Simulation summary

Calculations on CdFMgN (P3m1) with SevenNet-0 (machine-learned potential) yield a G_VRH of 19.64 GPa, a Hill-averaged Young's modulus of 53.66 GPa, a c11 of 95.70 GPa, a c12 of 60.91 GPa, a c13 of 44.21 GPa and a c33 of 110.3 GPa. With SevenNet-0 (machine-learned potential), we obtain for VCr7N8 (P3m1) (remark: doubtful) a G_VRH of 125.9 GPa, a Hill-averaged Young's modulus of 326.7 GPa, a c11 of 371.2 GPa, a c12 of 193.5 GPa, a c13 of 171.8 GPa and a c33 of 658.0 GPa. Calculations on HfSiC2 (P63mc) with MACE-MPA-0 (machine-learned potential) (remark: doubtful: it relaxed to a cell whose proportions differ from the given one's by over 8%) yield a G_VRH of 49.80 GPa, a Hill-averaged Young's modulus of 134.9 GPa, a c11 of 250.6 GPa, a c12 of 161.1 GPa, a c13 of 95.86 GPa and a c33 of 208.0 GPa. Calculations on ordered Sn0.25Si0.75 (Cmcm) with GFN1-xTB (tight binding) yield a G_VRH of 30.82 GPa, a Hill-averaged Young's modulus of 81.93 GPa, a νH of 0.329, an empirical Vickers hardness estimate of 4.654 GPa, a longitudinal sound speed in the polycrystalline material of 5.898 km s⁻¹ and a polycrystalline transverse sound velocity of 2.977 km s⁻¹. Calculations on Ba2CaTi3O9 (Cmmm) with MACE-MPA-0+D3(BJ) (machine-learned potential) yield a G_VRH of 100.3 GPa, a Hill-averaged Young's modulus of 254.4 GPa, a νH of 0.268, a longitudinal sound speed in the polycrystalline material of 7.679 km s⁻¹, a polycrystalline transverse sound velocity of 4.322 km s⁻¹ and a θD^el of 618.2 K. With DFT-r2SCAN, we obtain for rock-salt germanium(II) sulfide a G_VRH of 53.69 GPa, a Hill-averaged Young's modulus of 127.6 GPa, a c11 of 186.4 GPa, a c12 of 9.12 GPa, a c44 of 37.91 GPa and a νH of 0.188. Calculations on CuAu-ordered InGaP2 (P-4m2) with GFN1-xTB (tight binding) yield a G_VRH of 32.28 GPa, a Hill-averaged Young's modulus of 84.28 GPa, a c11 of 120.8 GPa, a c12 of 38.40 GPa, a c13 of 57.20 GPa and a c33 of 102.8 GPa. With DFT-PBE, we obtain for ordered PbZr0.5Ti0.5O3 (P4/mmm) a G_VRH of 83.31 GPa, a Hill-averaged Young's modulus of 213.7 GPa, a ΔE (vs. R3m phase) of 35.26 meV/atom, a νH of 0.282 and a longitudinal sound speed in the polycrystalline material of 5.876 km s⁻¹. Experimentally, PbZr0.5Ti0.5O3 (alloy) has a shear modulus of 30 GPa (ceramic, sample possibly porous). Calculations on HfO2 (hafnium dioxide) (Pa-3) with DFT-PBEsol yield a G_VRH of 107.9 GPa, a Hill-averaged Young's modulus of 284.1 GPa, a c12 of 176.4 GPa, a c44 of 98.62 GPa and a νH of 0.317. Measurements on HfO2 (P21/c) find a shear modulus of 109.2 GPa (powder, sonic resonance at room temperature). Measurements on HfO2 (phase not stated) find a Young's modulus of 220 GPa and a Poisson's ratio of 0.25 (bulk value). Calculations on CsTlNb2O7 (P4/mmm) with MACE-MPA-0 (machine-learned potential) yield a G_VRH of 18.57 GPa, a Hill-averaged Young's modulus of 49.80 GPa, a c11 of 169.3 GPa, a c12 of 3.47 GPa, a c13 of 41.10 GPa and a c33 of 43.11 GPa. With PET-OMAD-S (machine-learned potential), we obtain for O9TeW2 (Cmmm) a G_VRH of 103.6 GPa and a Hill-averaged Young's modulus of 255.0 GPa. Calculations on ordered In0.5Ga0.25Al0.25O (P312) with MACE-MPA-0 (machine-learned potential) yield a G_VRH of 64.65 GPa, a Hill-averaged Young's modulus of 166.2 GPa, a frequency of the highest optical mode at Γ in the computed cell of 582.9 cm^-1 and a relative energy vs. P-3m1 ordering of -2.386 meV/atom. Calculations on AlO3Ti (R3c) with PET-OMat-S (machine-learned potential) yield a G_VRH of 88.03 GPa, a Hill-averaged Young's modulus of 229.1 GPa, a c11 of 349.1 GPa, a c12 of 171.6 GPa, a c13 of 109.7 GPa and a c33 of 276.8 GPa. With SevenNet-l3i5+D3(BJ) (machine-learned potential), we obtain for O4ScTlZn (R3m) a G_VRH of 41.23 GPa, a Hill-averaged Young's modulus of 112.2 GPa, a c11 of 205.9 GPa, a c12 of 131.9 GPa, a c13 of 88.54 GPa and a c33 of 191.4 GPa. Calculations on ordered Sn0.8Ge0.2SSe (P3m1) with PET-OMat-S+D3(BJ) (machine-learned potential) yield a G_VRH of 18.09 GPa, a Hill-averaged Young's modulus of 46.52 GPa, a c11 of 113.0 GPa, a c12 of 39.71 GPa, a c13 of 17.49 GPa and a c33 of 29.35 GPa. Calculations on SnTi6Zn (P-6m2) with DFT-PBEsol (remark: doubtful) yield a G_VRH of 50.95 GPa, a Hill-averaged Young's modulus of 134.3 GPa, a c11 of 188.5 GPa, a c12 of 97.25 GPa, a c13 of 77.50 GPa and a c33 of 227.1 GPa. With PET-MAD-S 1.6+D3(BJ) (machine-learned potential), we obtain for B4 zinc(II) oxide a G_VRH of 39.95 GPa, a Hill-averaged Young's modulus of 110.2 GPa, an E − EZB of -7.06 meV/atom, a νH of 0.379, a longitudinal sound speed in the polycrystalline material of 5.946 km s⁻¹ and a polycrystalline transverse sound velocity of 2.629 km s⁻¹. When it is measured, the shear modulus is 44.2 GPa (zincite, polycrystal, 298 K, 99% dense, ultrasonic interferometry), the Young's modulus is 123 GPa (298 K, isotropic average from single-crystal elastic constants), the Poisson's ratio is 0.36 (polycrystal, 298 K), the longitudinal speed of sound is 6.4 km/s (zincite) and the transverse speed of sound is 2.84 km/s (Voigt-Reuss-Hill average of measured elastic constants). Calculations on HgMgO3Zn (P3m1) with DFT-r2SCAN yield a G_VRH of 24.96 GPa, a Hill-averaged Young's modulus of 69.92 GPa, a c11 of 149.8 GPa, a c12 of 95.96 GPa, a c13 of 85.46 GPa and a c33 of 240.1 GPa. Calculations on Ba3FeN3 (P63/m) with MACE-MPA-0 (machine-learned potential) yield a G_VRH of 23.15 GPa, a Hill-averaged Young's modulus of 59.23 GPa, a νH of 0.280, a longitudinal sound speed in the polycrystalline material of 3.805 km s⁻¹, a polycrystalline transverse sound velocity of 2.105 km s⁻¹ and a θD^el of 245.0 K. Calculations on FeMnNiPt (Pmmm) with PET-OMat-S (machine-learned potential) yield a G_VRH of 114.2 GPa and a Hill-averaged Young's modulus of 296.3 GPa. With MACE-MPA-0 (machine-learned potential), we obtain for Au2CuIn3Sn6 (Cm) a G_VRH of 6.61 GPa and a Hill-averaged Young's modulus of 18.92 GPa. Calculations on Lu2ScTl9 (P-3m1) with PET-MAD-S 1.6 (machine-learned potential) yield a G_VRH of 11.17 GPa, a Hill-averaged Young's modulus of 31.24 GPa, a c11 of 71.68 GPa, a c12 of 42.91 GPa, a c13 of 38.42 GPa and a c33 of 76.27 GPa. Calculations on AlGa2In3P6 (C222) with PET-OMAD-S (machine-learned potential) yield a G_VRH of 34.37 GPa, a Hill-averaged Young's modulus of 88.89 GPa, a νH of 0.293, an empirical Vickers hardness estimate of 5.190 GPa, a longitudinal sound speed in the polycrystalline material of 5.258 km s⁻¹ and a polycrystalline transverse sound velocity of 2.845 km s⁻¹. With MACE-MPA-0 (machine-learned potential), we obtain for Ni3RuSi8 (Cmmm) a G_VRH of 36.36 GPa, a Hill-averaged Young's modulus of 101.4 GPa, a νH of 0.394, a longitudinal sound speed in the polycrystalline material of 6.457 km s⁻¹, a polycrystalline transverse sound velocity of 2.697 km s⁻¹ and a θD^el of 377.9 K. Calculations on Al2NP (Pmc21) with DFT-r2SCAN yield a G_VRH of 74.01 GPa, a Hill-averaged Young's modulus of 187.4 GPa, a νH of 0.266, an empirical Vickers hardness estimate of 11.18 GPa and a longitudinal sound speed in the polycrystalline material of 9.121 km s⁻¹. With Stillinger-Weber (force field), we obtain for ordered Cd0.5Hg0.5S (P-4m2) (same cell size and shape as CdHgSe2) a G_VRH of 29.13 GPa, a Hill-averaged Young's modulus of 72.05 GPa, a c11 of 87.37 GPa, a c12 of 18.87 GPa, a c13 of 30.23 GPa and a c33 of 76.82 GPa. With DFT-r2SCAN, we obtain for AsIn6P2Sb3 (Pmm2) a G_VRH of 25.78 GPa, a Hill-averaged Young's modulus of 66.41 GPa, a νH of 0.288, an empirical Vickers hardness estimate of 3.893 GPa, a longitudinal sound speed in the polycrystalline material of 4.016 km s⁻¹ and a polycrystalline transverse sound velocity of 2.192 km s⁻¹. Calculations on AlO4RbSi (P63) with SevenNet-l3i5 (machine-learned potential) yield a G_VRH of 39.37 GPa, a Hill-averaged Young's modulus of 97.38 GPa, a c11 of 101.0 GPa, a c12 of 27.98 GPa, a c13 of 32.95 GPa and a c33 of 187.5 GPa. With MACE-MPA-0 (machine-learned potential), we obtain for Ni4Sn3Si (Pm) a G_VRH of 33.59 GPa, a Hill-averaged Young's modulus of 90.45 GPa, a νH of 0.346, a longitudinal sound speed in the polycrystalline material of 4.186 km s⁻¹, a polycrystalline transverse sound velocity of 2.029 km s⁻¹ and a θD^el of 270.8 K. Calculations on PbSSeZn (P4/mmm) with PET-OMat-S (machine-learned potential) yield a G_VRH of 25.97 GPa, a Hill-averaged Young's modulus of 66.93 GPa, a c11 of 78.27 GPa, a c12 of 47.17 GPa, a c13 of 25.94 GPa and a c33 of 122.4 GPa. With PET-MAD-S 1.6 (machine-learned potential), we obtain for Ga2AlN2Sb (P3m1) (remark: doubtful: the cell is unstable against strain in DFT) a G_VRH of 30.95 GPa, a Hill-averaged Young's modulus of 82.26 GPa, a c11 of 210.2 GPa, a c12 of 89.67 GPa, a c13 of 3.94 GPa and a c33 of 144.9 GPa. With MACE-MPA-0 (machine-learned potential), we obtain for ZrHf3O8 (C222) a G_VRH of 42.57 GPa, a Hill-averaged Young's modulus of 117.4 GPa, a νH of 0.379, a longitudinal sound speed in the polycrystalline material of 5.501 km s⁻¹, a polycrystalline transverse sound velocity of 2.426 km s⁻¹ and a θD^el of 334.8 K.